First-principles data

Q: What does PBEsol give for a neutral Br vacancy in NbOBrI2 (space group C2/m) (30-atom cell) (remark: doubtful: differences from other cells or methods may come from unequal k-meshes, smearings or other settings)?
A: The maximum local spin moment is 0.581 μ_B.

Task: estimate the PBEsol result for AuInTe2 (space group P21).
Answer: arithmetic mean of the Voigt and Reuss shear moduli 10.27 GPa, Hill Young's modulus E_H 28.45 GPa, Poisson's ratio (Voigt–Reuss–Hill average) 0.385, polycrystalline P-wave velocity 2.580 km/s, S-wave velocity of the polycrystalline material 1.115 km/s and elastic Debye temperature θ_D 122.8 K

Q: What does r2SCAN give for a (110) slab of Al2Se3 (about 7 Å thick)?
A: The CBM depth below vacuum is 3.59 eV.

When bulk AgAlS2 (I-42d) is measured, the band gap is 3.13 eV (single crystal, room-temperature gap).
Task: estimate the HSE06 result for the (100) surface of AgAlS2 (space group Pna21) (6.6 Å film).
Answer: computed VBM–CBM gap 3.19 eV

Q: What does PBEsol give for HfNbN2 (space group P-6m2, No. 187)?
A: The DOS near E_F (about ±0.4 eV) is 0.305 states/eV per atom.

Task: estimate the r2SCAN result for ordered Hf0.5Zr2.5In2(110) (space group P4/mmm, No. 123) (8.8 Å film).
Answer: DOS near E_F (about ±0.2 eV) 1.057 states/eV per atom

Q: What does PBEsol+DMFT give for TiSiC2 (space group P-4m2)?
A: The max. long-lived d moment (PM state) is 0.064 μ_B and the max. instantaneous d moment is 1.441 μ_B.

Task: estimate the PBEsol result for Pt3PdNi4(110) (space group P4mm, No. 99) (7.6 Å film).
Answer: average nearest-neighbor distance 2.494 Å, slab thickness between the outermost nuclei 5.798 Å and shortest interatomic contact 2.322 Å

Task: estimate the HSE03 result for a (100) slab of Zr2ZnIn (about 11 Å thick ({110} on the underlying tetragonal axes), with Sn for the outermost In).
Answer: work function Φ 3.88 eV

Q: What does HSE12 give for neutral Ge_Si (site 4 of 4) in Ge7Si4C (space group Cm, No. 8) (36-atom cell)?
A: The DOS near E_F (about ±0.4 eV) is 0.028 states/eV per atom.

Q: What does HSE06 give for Pb3Sn2S4Se (space group I4mm, No. 107) (remark: doubtful: the k-points may have missed a band edge, or a crossing of bands)?
A: The computed largest gap near E_F is 0.240 eV and the computed occupied-unoccupied gap is 0.240 eV.

Task: estimate the r2SCAN result for Ba3Pb5Si4O16 (space group Pm, No. 6).
Answer: mean nearest-neighbour distance of Ba 2.609 Å and mean nearest-neighbour distance of Pb 2.302 Å

Q: What does r2SCAN give for orthorhombic Pt3Si(100) (13.8 Å film)?
A: The work function Φ is 5.04 eV.

Task: estimate the PBEsol result for Mo_Cr in VCrFe2 (space group F-43m, No. 216) (1 in 8).
Answer: DOS near E_F (about ±0.4 eV) 1.064 states/eV per atom, spin polarisation near the Fermi level 22.68 %, net spin magnetic moment per cell 23.99 μ_B and maximum local spin moment 1.844 μ_B

Task: estimate the PET-OMat-S (machine-learned potential) result for InAl3N2As2 (space group P3m1, No. 156).
Answer: heat of formation -0.31 eV per atom

Q: What does sX-LDA give for Mg2Cd2S3Te(11-20) (space group P3m1, No. 156) (10.5 Å film)?
A: The computed lowest direct bandgap is 1.878 eV.

Task: estimate the optB88-vdW result for Nb_Ti in TiIrCo4 (space group F-43m, No. 216) (25% Nb).
Answer: DOS near E_F (about ±0.4 eV) 1.333 states/eV per atom, spin polarisation near the Fermi level -48.35 %, net spin magnetic moment per cell 22.03 μ_B and maximum local spin moment 1.381 μ_B

Q: What does HSE06 give for Pt substituting for Pd in Sc4Ru3Pd (space group P4/mmm) (1 in 4)?
A: The DOS near E_F (about ±0.4 eV) is 0.393 states/eV per atom.

Q: What does HSE06 give for the (110) surface of Nb2VMo (space group Fm-3m) (11.2 Å film)?
A: The work function Φ is 4.67 eV.

Task: estimate the WC result for P_O in Ba2ZrSnO6 (space group Fm-3m, No. 225) (1 in 24).
Answer: net spin magnetic moment per cell 1 μ_B and maximum local spin moment 0.521 μ_B

Q: What does LDA give for the (101) surface of Ti3Ru2Pt (space group P4/mmm) (5.9 Å film) (remark: doubtful: it includes the strain energy of another functional's geometry)?
A: The surface formation energy is 2.97 J m⁻².

Task: estimate the HSE06 result for neutral Pd_i in SrPd2Bi2 (space group P-1, No. 2) (30-atom cell, from the pure elements) (remark: doubtful: it includes the strain energy of another functional's geometry).
Answer: defect formation energy -0.31 eV

Task: estimate the LDA result for neutral V_K (site 2 of 2) in K2SrThS4 (space group P2/m, No. 10) (48-atom cell, from the pure elements) (remark: doubtful: it includes the strain energy of another functional's geometry).
Answer: defect formation energy 4.10 eV

Task: estimate the r2SCAN result for a (010) slab of Mg2BN2Br (about 10 Å thick, with P for the outermost B).
Answer: IP 4.94 eV